PBEsol gives Rb2SnTeO6 (R3) (on the lattice of K2SnTeO6) (remark: without LO-TO splitting) a highest optical phonon frequency at Γ of 672 cm⁻¹.

r2SCAN predicts that AuZn5 (P-62m) (remark: without LO-TO splitting) has a highest optical phonon frequency at Γ of 205 cm⁻¹.

r2SCAN predicts that BaAu (P6_3/mmc) (remark: without LO-TO splitting) has a highest optical phonon frequency at Γ of 134 cm⁻¹.

PBEsol gives LiTaOsSn (F-43m) (remark: without LO-TO splitting) a highest optical phonon frequency at Γ of 414 cm⁻¹.

PBEsol gives barium fluoride (P6_3/mmc) (remark: without LO-TO splitting) a highest optical phonon frequency at Γ of 322 cm⁻¹. Experimentally, BaF2 (fluorite, Fm-3m) has a highest zone-centre phonon of 240.9 cm⁻¹ (single crystal, 300 K, Raman spectroscopy).

GFN1-xTB (tight binding) predicts that Ga5AlP4As2 (P3m1) (remark: without LO-TO splitting) has a highest optical phonon frequency at Γ of 385 cm⁻¹.

LDA predicts that Ta3In (P4/mmm) (remark: without LO-TO splitting) has a highest optical phonon frequency at Γ of 189 cm⁻¹.

r2SCAN+D3(BJ) gives TlGaSSe (R3m) (remark: without LO-TO splitting) a highest optical phonon frequency at Γ of 292 cm⁻¹.